Calculated properties

We ran r2SCAN meta-GGA on Ge2Sn5Si (space group Cmm2, orthorhombic) ((001) in-plane biaxial strain of -3%) and found that its density of electronic states g(E) within roughly 0.2 eV on either side of the Fermi level is 0.069 states/eV per atom, its ΔE vs. the undeformed cell is 16.46 meV atom⁻¹ and its average in-plane stress (tensile positive) is -2.957 GPa.
We ran mBEEF on Y4AsBiSb2 (space group Cmmm, orthorhombic) and found that its ΔEf is -1.32 eV per atom.
When InAlP2 (space group P-4m2, tetragonal) (under an applied pressure of 1 GPa) is calculated with GFN1-xTB (tight binding) (remark: without LO-TO splitting), the highest optical phonon frequency at Γ is 384 1/cm.
We ran r2SCAN meta-GGA on CuZrP2 (space group P4/nmm) and found that its a is 3.597 Å, its c lattice constant is 9.319 Å, its crystal density is 5.969 g/cm³ and its mean nearest-neighbor separation is 2.516 Å.
When Cs2SnBr3ClI2 (space group Fmm2, orthorhombic) is calculated with DFT-LDA, the V/N is 34.7 Å3/atom.
When rock-salt YN (space group Fm-3m, cubic) ((001) in-plane biaxial strain of +1%) is calculated with DFT (PBEsol), the V/N is 14.5 Å3/atom. When unstrained YN (Fm-3m) is measured, the volume is 14.50 Å³/atom (diffraction).
We ran DFT-LDA on TlPbI3 (space group I4/mcm, tetragonal) and found that its directionally averaged hole effective mass (harmonic mean) is 0.225 m_0.
We ran r2SCAN meta-GGA on PbSbO2Br (space group P21/m, monoclinic) and found that its maximum zone-centre vibrational frequency of the computational cell is 578.3 1/cm.
When BeAl2SiN4 (space group I-42m, tetragonal) is calculated with DFT (PBEsol) (remark: without LO-TO splitting), the highest optical phonon frequency at Γ is 802 1/cm.
We ran HSE06 hybrid DFT on Heusler Co2FeSn and found that its lowest zone-center optical phonon frequency (negative if imaginary) is 152.6 1/cm.
We ran MN15-L on Mn2PtNi9 (space group P-3m1, trigonal) and found that its magnetic moment is 1.26 Bohr magnetons per atom.
We ran HLE16 on SrCa2MgO4 (space group Cmmm, orthorhombic) and found that its CBM effective mass is 0.77 m_0.
We ran r2SCAN meta-GGA on CaOsRuO6 (space group P312) (on the lattice of SrOsRuO6) (remark: doubtful) and found that its lowest zone-center optical phonon frequency (negative if imaginary) is 138.7 1/cm.
We ran HSE06 hybrid DFT on YHfAl (space group P4/nmm) and found that its V/N is 24.8 Å3/atom.
We ran HSE06 hybrid DFT on Au2In2PbSb (space group R3m, rhombohedral) and found that its ΔEf is -0.12 eV per atom.
When MgAl2SiO6 (space group R-3, rhombohedral) is calculated with DFT (PBEsol), the elastic stiffness coefficient c13 is 71.69 GPa, the elastic stiffness coefficient c33 is 427.4 GPa, the elastic stiffness coefficient c44 is 105.4 GPa, the Poisson's ratio (Voigt–Reuss–Hill average) is 0.220, the polycrystalline longitudinal elastic wave velocity vl is 10.03 km/s and the isotropic aggregate VS is 6.009 km/s.